When rock-salt ScN [Fm-3m] (-1% biaxial strain in the (001) plane) is calculated with SevenNet-l3i5 (machine-learned potential), the volume is 11.3 Å³/atom. Measurements on unstrained ScN (Fm-3m) find a volume of 11.46 Å³/atom (diffraction).
We ran MACE-MPA-0 (machine-learned potential) on Hf3GeO8 [P2/m] and found that its volume is 12.0 Å³/atom.
When Ge3Si [P-4m2] is calculated with PET-OMat-S (machine-learned potential), the volume is 22.9 Å³/atom.
We ran PBE on ordered Ga0.5Al0.5N [Pmn21] (at p = 2 GPa) and found that its volume is 11.3 Å³/atom.
We ran PBE on wurtzite aluminum antimonide (at p = 0.5 GPa) and found that its volume is 29.8 Å³/atom. When AlSb (F-43m) at ambient pressure is measured, the volume is 28.86 Å³/atom (diffraction).
When Zn2GaAl3O8 [R-3m] is calculated with WC, the volume is 9.8 Å³/atom.
We ran PBE on MgYAuSn [F-43m] and found that its volume is 22.9 Å³/atom.
We ran r2SCAN on ordered Hf0.5Ti0.5Se2 [P-4m2] and found that its volume is 22.6 Å³/atom.
When KAlTe2 [I4/mcm] is calculated with MACE-MPA-0 (machine-learned potential), the volume is 33.8 Å³/atom.
We ran PBEsol on CaZnSeTe [R3m] (at 1.5 GPa) and found that its volume is 23.8 Å³/atom.
When GaAl [C2/m] (+2% biaxial strain in the (001) plane) is calculated with PBEsol, the volume is 17.4 Å³/atom.
When GeBiGaS4 [I-4m2] (at 1 GPa) is calculated with PBE, the volume is 22.0 Å³/atom.
When Sn3Ta3C4Ge2 [P3m1] is calculated with rev-vdW-DF2, the volume is 18.2 Å³/atom.
We ran PBE on ordered ZnS0.5Te0.5 [P-4m2] (-1% biaxial strain parallel to (001)) and found that its volume is 24.4 Å³/atom.
When Ta4Ru2C3N3 [P-62m] (+3% biaxial strain parallel to (10-10)) is calculated with PBE, the volume is 11.3 Å³/atom.
When NiFe [Pm-3m] (at p = 2.5 GPa) is calculated with EAM (force field), the volume is 11.3 Å³/atom. In the lab, NiFe (P4/mmm) at ambient pressure shows a volume of 11.49 Å³/atom (diffraction).
When InAl2PAs2 [I-4m2] (at 1 GPa) is calculated with GFN1-xTB (tight binding), the volume is 22.9 Å³/atom.
We ran PBEsol on Pb2SnSe2Te [I4mm] and found that its volume is 29.5 Å³/atom.
We ran PBEsol on ordered W0.5Mo0.5O2 [P2/c] and found that its volume is 10.8 Å³/atom.
When Mg5Zn2O7 [C2/m] is calculated with MACE-MPA-0+D3(BJ) (machine-learned potential), the volume is 9.5 Å³/atom.
When ordered Hf0.25Zr0.75Se2 [P-42m] is calculated with SevenNet-0+D3(BJ) (machine-learned potential), the volume is 23.1 Å³/atom.
When LiZn3B [P6/mmm] (at p = 12 GPa) is calculated with PBE, the volume is 12.2 Å³/atom.
When HfSnO4 [Cmmm] (-1% uniaxial deformation along [010]) is calculated with MACE-MPA-0 (machine-learned potential), the volume is 12.6 Å³/atom.
When Au3Cu [Pm-3m] is calculated with r2SCAN, the volume is 16.2 Å³/atom. Experiment gives it a volume of 17.07 Å³/atom (diffraction).